With r²SCAN, we obtain for monoclinic Zr<sub>8</sub>O<sub>3</sub>N<sub>2</sub> (C2/m, No. 12) a formation energy from the elements of -1.85 eV/atom.

With anisotropic Eliashberg theory in r2SCAN, we obtain for orthorhombic Ni<sub>3</sub>Sn<sub>2</sub> an anisotropic Eliashberg T<sub>c</sub> (r2SCAN) of 0.0 K.

Calculations on In2AlN3 (P63mc) with r²SCAN yield an atomic volume of 13.8 Å³ per atom.

Calculations on the (30-2) surface plane of monoclinic Hf<sub>3</sub>Zr<sub>2</sub>Si<sub>4</sub> (P2<sub>1</sub>/c, No. 14) with r²SCAN yield a specific surface energy of 2.07 J/m².

Calculations on tetragonal Ga<sub>4</sub>GeSb<sub>2</sub>Te (I-42m, No. 121) with r2SCAN+rVV10 yield a formation energy from the elements of -0.21 eV/atom.

With r²SCAN, we obtain for Mg2SeS (P-4m2) an electronic part of the relative permittivity at the r²SCAN level of 4.01.

With rev-vdW-DF2, we obtain for orthorhombic SbSeBr (Pnma, No. 62) a formation energy from the elements of -0.44 eV/atom.

With r2SCAN, of the electrons alone, at long wavelengths, we obtain for c-BN a birefringence of 0.000 and a refractive index of 2.111. Experimentally, it has a refractive index of 2.117 (zincblende, nominally at 540-590 nm). Experimentally, BN (hexagonal layered (hBN), P63/mmc) has a size of the birefringence of 0.9 (single crystal, at 250 nm, optically negative, imaging spectroscopic ellipsometry).

Calculations on the (111) surface plane of orthorhombic WRh (Pmma, No. 51) with r²SCAN yield an electron work function of 4.77 eV.

With r²SCAN, we obtain for cubic GaNb<sub>3</sub>N<sub>4</sub> (Pm-3m, No. 221) a B<sub>0</sub> of 275 GPa.

Calculations on 8H-Ba<sub>2</sub>CrTaO<sub>6</sub> (temperature: 300) with PBEsol yield a relative contribution of four-phonon processes to the scattering of heat-carrying modes at 300 K, from the Boltzmann transport equation with the PBEsol functional of 4.9 % and a phonon mean free path at 50% cumulative lattice thermal conductivity at 300 K (BTE, PBEsol) of 52.1 nm.

With phonons alone in PBEsol, at 300 K, we obtain for monoclinic LaZnAl (C2/m, No. 12) an electron MFP at 300 K of 7.2 nm.

Calculations on orthorhombic Th<sub>2</sub>Se<sub>5</sub> (Pbcn, No. 60) with r2SCAN+rVV10 yield a computed band gap of 0.99 eV.

With HSE06, we obtain for Cu3ZnV4O14 (P1) (remark: without scattering by spins) a lattice contribution to the a-axis thermal conductivity at 300 K (HSE06 + BTE) of 1.73 W/mK, a b-axis lattice thermal conductivity at 300 K (HSE06, phonon BTE) of 1.63 W/mK, a BTE-predicted c-direction phonon thermal conductivity κ<sub>ph</sub> at 300 K in HSE06 of 2.29 W/mK, an average isotopically pure lattice thermal conductivity at 300 K (BTE, HSE06) of 1.79 W/mK and a highest principal lattice thermal conductivity at 300 K from the Peierls–Boltzmann equation with the HSE06 hybrid functional of 2.31 W/mK.

With DD-RSH-CAM with spin-orbit coupling, we obtain for rhombohedral MgPdF<sub>6</sub> (R-3, No. 148) a computed band gap of 7.82 eV.

With Boltzmann equation in r2SCAN, we obtain for rock-salt BaTe (Fm-3m, No. 225) a fraction of the phonon thermal conductivity carried by interband tunneling at 300 K (r2SCAN BTE) of 0.54 %, a max-to-min anisotropy ratio of the phonon thermal conductivity at 300 K from r²SCAN BTE calculations of 1.00, a lowest principal lattice thermal conductivity at 300 K from the phonon Boltzmann equation with r2SCAN force constants of 8.30 W/mK, an average phonon linewidth-to-frequency ratio at 300 K from the Boltzmann transport equation with r2SCAN of 0.97 % and a r2SCAN BTE lattice thermal conductivity at 300 K, averaged over x, y and z of 8.30 W/mK.